DFT results

* monoclinic FeVP2O8 (P21/m, No. 11): PBE+U magnetization M 0.25 μB per atom
* rhombohedral Bi2LiKO6 (R32, No. 155): CHGNet 0.3.0+D3(BJ) (machine-learned potential) volume 13.8 Å^3/atom
* CrTe2, sheet, +4% uniaxial strain in its plane, at right angles to a shortest lattice vector: PBEsol WF 5.11 eV
* trigonal SnEuN2 (P3m1, No. 156): MACE-MPA-0 (machine-learned potential) volume 17.9 Å^3/atom
* tetragonal ordered Ge0.5Si0.5O2 (I41md, No. 109), +1% biaxial strain in the (001) plane: PBEsol volume 8.8 Å^3/atom
* orthorhombic TiMgGeO5 (Amm2, No. 38), -1.2% biaxial strain in the (010) plane: SevenNet-l3i5 (machine-learned potential) energy relative to the unstrained structure 2.316 meV per atom, ⟨σ_∥⟩ (tension positive) -2.763 GPa
* tetragonal strontium zirconium trioxide, +1.6% uniaxial strain along [001]: PBE unit-cell edge length a 5.790 Å, cell parameter along the c axis 8.538 Å, mass per unit volume 5.265 g/cm³, mean nearest-neighbour distance 2.218 Å, d_min(Sr–first shell) 2.648 Å, first-shell Sr bond distance (max.) 2.895 Å; vs experiment: unstrained SrZrO3 (tetragonal perovskite, I4/mcm): density 5.3 g/cm³ (1173 K, theoretical density); unstrained SrZrO3 (tetragonal, I4/mcm): a = 5.85, c = 8.295 Å (high-temperature form, above 900 C)
* tetragonal SnTiSr2O6 (P4/mbm, No. 127): optB88-vdW formation energy -3.02 eV per atom
* trigonal ordered Cd0.5Zn0.5S (P3m1, No. 156), +3% biaxial strain in the (11-20) plane: Stillinger-Weber (force field) volume 23.0 Å^3/atom
* L12 Pd3Ti, on the lattice of TiZn3: PBE G_Hill 89.18 GPa, isotropic Young's modulus in the Voigt–Reuss–Hill (VRH) scheme 229.6 GPa, C11 266.3 GPa, C12 136.8 GPa, C44 110.5 GPa, directionally averaged bare plasma frequency 2.566 eV
* orthorhombic GaB3N2Sb2 (Pmm2, No. 25): LDA DOS within ~0.2 eV of E_F 0.105 states/eV per atom
* rhombohedral Zr2Hf2CN2 (R3m, No. 160), -0.75% biaxial strain in the (0001) plane: PBEsol DOS within ~0.2 eV of E_F 0.386 states/eV per atom, energy relative to the unstrained structure 2.057 meV per atom, ⟨σ_∥⟩ (tension positive) -3.283 GPa
* SnSi4C5 (R3m): PBE+D3(BJ) electron band mass 0.37 m_0
* wurtzite SiGe (P63mc), +1% biaxial strain in the (0001) plane: GFN1-xTB (tight binding) (remark: without LO-TO splitting) highest Γ-point phonon frequency 325 cm^-1; vs experiment: Si0.5Ge0.5 (diamond-type random alloy, Fd-3m): highest zone-centre phonon 490 cm⁻¹ (film, 300 K, Raman scattering)
* rhombohedral scandium orthoaluminate (R32, No. 155), +2.4% uniaxial strain along [0001]: HSE06 calculated direct band gap 6.485 eV
* vanadium trichloride, two-dimensional crystal: LDA DOS within ~0.2 eV of E_F 0.992 states/eV per atom, degree of spin polarisation around E_F 100 %, maximum site-projected spin moment 1.718 μ_B
* orthorhombic ordered Ga0.5Al0.5P (Pmc21, No. 26), +2.4% uniaxial strain along [001]: PBEsol total (electronic + ionic) dielectric constant 11.7
* ZrTiN2 (Cmmm), +0.5% biaxial strain in the (010) plane: r2SCAN first-shell Ti bond distance (max.) 2.245 Å, out-of-plane strain ε_⊥ for the (010) orientation -0.322 %
* trigonal ordered MoSe0.5Te1.5 (P3m1, No. 156): rev-vdW-DF2 volume 24.0 Å^3/atom
* orthorhombic carbon dioxide (Ima2, No. 46): PBE (remark: doubtful: it includes the strain energy of another functional's geometry) formation energy -0.84 eV per atom
* CoGa2O4 (Fd-3m), on the lattice of MnGa2O4: PBEsol mean nearest-neighbour distance 1.998 Å, Co-site bond length averaged over the 4 nearest neighbours 1.990 Å
* rhombohedral Hf3Al4C6 (R-3m, No. 166), +0.75% biaxial strain in the (0001) plane: PBEsol unit-cell edge length a 3.326 Å, cell parameter along the c axis 48.50 Å, mass per unit volume 7.671 g/cm³, mean nearest-neighbour distance 2.117 Å, d_min(Al–first shell) 1.940 Å, first-shell Al bond distance (max.) 2.174 Å
* trigonal Zn2CdMgO4 (P3m1, No. 156): LDA volume 12.2 Å^3/atom
* Re2Si (P63/mmc): r2SCAN DOS within ~0.2 eV of E_F 0.882 states/eV per atom